Computed values

formula; symmetry; case; functional; remark; result; experiment
orthorhombic CHfPbSn; Pmm2; -; PBE+D3(BJ); -; "density of states within about 0.2 eV of the Fermi level 0.469 states/eV per atom; mean Fermi velocity 5.059 10⁵ m/s"; -
defect stannite zinc indium selenide; -; -; TPSS; doubtful: it includes the strain energy of another functional's geometry; formation energy -0.59 eV per atom; -
hexagonal gallium monophosphide; -; +1.5% (0001) biaxial strain; PBEsol; -; mean electron effective mass 0.17 electron masses; GaP (F-43m): electron mass = 0.25 m_e (n-type, cyclotron mass, B along [100], pulsed-field cyclotron resonance)
orthorhombic Ag2NiSn; Pmmn; -; SevenNet-0 (machine-learned potential); -; volume 17.2 Å³ per atom; -
orthorhombic Ba3HfO9Zr2; Cmmm; -1.5% (001) biaxial strain; PBE; -; mean electron effective mass 0.46 electron masses; -
hexagonal GaLa2Ni8Zn; P-6m2; -; MACE-MPA-0 (machine-learned potential); -; bulk modulus 121 GPa; -
K2PtCl4; P4/mmm; -; r2SCAN; -; volume 29.0 Å³ per atom; volume = 29.23 Å³/atom (diffraction)
tetragonal AgORb; P4/nmm; -; PBEsol; -; formation energy -0.26 eV per atom; -
orthorhombic O5SbTa; Cmcm; -; PBE; -; volume 18.8 Å³ per atom; -
rhombohedral BiNaO6Sr3; R-3c; -1.2% uniaxial deformation along [1-100]; PBE; -; mean electron effective mass 0.45 electron masses; -
rhombohedral yttrium orthochromite; R3c; -; PBE; doubtful; mean electron effective mass 1.13 electron masses; -
tetragonal ordered Ge0.5Si0.5C; P-4m2; -; PBE; -; calculated smallest direct gap 1.861 eV; -